Simulation summary

r2SCAN-L predicts that cobalt diphosphide (P2₁/c) has a lattice constant a of 5.553 Å, a lattice constant b of 5.551 Å, a lattice constant c of 5.616 Å and a cell angle β of 114.16 degrees. Measurements on it find a = 5.55, b = 5.54, c = 5.61 Å (powder, on the paper's own axes). PBE0 predicts that tetragonal thallium indium ditelluride (I4/mcm) has a lattice constant a of 8.643 Å and a lattice constant c of 7.276 Å. In experiments on it, a = 8.494 Å.